LiCoF4 (P21/c), -1% uniaxial strain along [100] by r²SCAN (remark: not the ground state) -> calculated band gap 1.08 eV
ZnO, +2.4% uniaxial deformation along [0001] by GGA-PBEsol -> calculated band gap 0.63 eV [measured: unstrained ZnO (wurtzite, P63mc): band gap 3.37 eV]
InScO₃ (No. 194) by GGA-PBE -> volume 13.2 Å³/atom
RuVO₄ (No. 65), -1% (001) biaxial strain by GGA-PBEsol -> calculated band gap 0.00 eV
Al₂LuLaO₆ (No. 155), +1% (0001) biaxial strain by PBE+D3(BJ) -> calculated band gap 4.85 eV
Co₈NbTa₂Ti (No. 160), uniaxial ε_[0001] = +1.6%, ε⊥ = 0 by GGA-PBEsol -> magnetic moment 0.16 μB/atom
W4S7Se (P3m1), +0.8% biaxial strain in the (0001) plane by HSE06@PBE -> calculated band gap 1.20 eV
Nb₂TaCN₂ (No. 12) by MACE-MPA-0 (machine-learned potential) -> volume 11.1 Å³/atom
InGaAsSb (R3m), on the lattice of InGaPSb by PET-OMat-S (machine-learned potential) (remark: without LO-TO splitting) -> highest zone-center phonon 247 cm-1
beta-SbO2 (C2/c) by GGA-PBEsol -> calculated smallest direct gap 2.277 eV [measured: SbO2 (Pna21): band gap 3.26 eV (powder, UV-vis absorption at room temperature)]
ScMn2Co5B2 (P4/mbm) by GGA-PBE -> volume 10.8 Å³/atom
TiIn₂MgS₆ (No. 146) by GGA-PBEsol (remark: without LO-TO splitting) -> highest zone-center phonon 343 cm-1
Sn₂Si₄C₅Ge (No. 6), -1.2% uniaxial deformation along [100] by GGA-PBEsol -> volume 13.1 Å³/atom
Cd₄S₃Se (No. 25), +1.6% (001) biaxial strain by GGA-PBE -> longest distance from Cd to its first shell of neighbours 2.678 Å, strain normal to the (001) plane -2.281 %
HgCdI₄ (No. 115) by DFT-LDA -> formation energy -0.77 eV/atom
Cr₂WNbN₂ (No. 129), +0.75% (100) biaxial strain by MACE-MPA-0 (machine-learned potential) -> energy relative to the unstrained cell 1.415 meV/atom, mean in-plane stress, positive in tension 2.668 GPa
AlGaP₂ (No. 160) by GGA-PBE -> shear modulus (Hill average) 49.07 GPa, Young's modulus (Hill average) 122.1 GPa, elastic constant C11 153.8 GPa, elastic constant C12 47.29 GPa, elastic constant C13 37.85 GPa
WSSe (No. 187), -0.8% (0001) biaxial strain by PBE+D3(BJ) -> lattice constant a 3.187 Å, lattice constant c 24.99 Å, density 8.909 g/cm³, mean distance to the nearest neighbour 2.457 Å, shortest distance from W to its first shell of neighbours 2.407 Å, longest distance from W to its first shell of neighbours 2.525 Å
SnPbCd (No. 69) by DFT-LDA -> density of states within about 0.2 eV of the Fermi level 0.397 states/eV per atom
InGaAsN (No. 156) by RPBE -> volume 20.3 Å³/atom
Sn₃GeSi₈ (No. 8), -1% uniaxial deformation along [010] by GGA-PBEsol -> volume 23.3 Å³/atom
SnCdPAs (No. 160), -0.8% uniaxial deformation along [0001] by PET-OMat-S (machine-learned potential) -> energy relative to the unstrained cell 0.324 meV/atom, uniaxial stress, positive in tension -0.465 GPa
m-HfO₂, at 5 GPa by GGA-PBE -> volume 11.5 Å³/atom [measured: HfO2 (P21/c) at ambient pressure: volume 11.53 Å³/atom (diffraction)]
Mg2PBr (P-6m2) by GGA-PBEsol (remark: doubtful) -> mean electronic relative permittivity 6.066, long-wavelength refractive index (mean over directions) 2.463